First-principles data

When Cs2PdI6 (Fm-3m) is calculated with PET-OMat-S (machine-learned potential), the formation energy is -0.95 eV per atom. When ordered Ge0.375Si0.625 (Cm) (under biaxial strain of +3% in the (100) plane) is calculated with PBEsol, the volume is 22.9 Å³ per atom. We ran PBE+D3(BJ) on TaWMo2Se8 (Pmm2) (under biaxial strain of +2.4% in the (010) plane) (remark: doubtful) and found that its density of electronic states g(E) within roughly 0.4 eV on either side of the Fermi level is 0.260 states/eV per atom. We ran PBEsol on ordered Ta0.5Nb0.5Ru (P4/mmm) (under biaxial strain of +2.25% in the (001) plane, other dimensions fixed) (remark: doubtful) and found that its strain energy Es is 24.87 meV/atom. When Co2IrPd2Si5 (P4mm) (at 6 GPa) is calculated with PBEsol, the volume change is -2.608 %. When R8 silicon (R-3) is calculated with GFN1-xTB (tight binding), the volume is 19.9 Å³ per atom. As measured, Si (Fd-3m) has a volume of 20.02 Å³/atom (diffraction). We ran PBE on ordered Ti0.5Hf0.5Si (Pmmm) (remark: doubtful: it includes the strain energy of another functional's geometry) and found that its formation energy is -0.47 eV per atom. We ran HSE06@PBE on ordered Hf0.75Zr0.25O2 (Amm2) (under biaxial strain of +1.6% in the (001) plane, other dimensions fixed) and found that its theoretical band gap is 6.15 eV. When CdSiCS (P3m1) is calculated with PBE+D3(BJ), the reciprocal of the direction-averaged inverse hole effective mass is 0.434 mₑ. When SrCuP (P63/mmc) is calculated with rev-vdW-DF2, the theoretical band gap is 0.00 eV. When silicon dioxide (Pna21) (under biaxial strain of +1.5% in the (001) plane) is calculated with PBE, the longest Si–neighbour distance in the first coordination sphere is 1.627 Å and the lattice strain Δd/d0 of the (001) planes is -0.144 %. We ran PET-OMat-S (machine-learned potential) on a sheet of SnNBr (remark: without LO-TO splitting) and found that its highest optical phonon frequency at Γ is 711 cm^-1.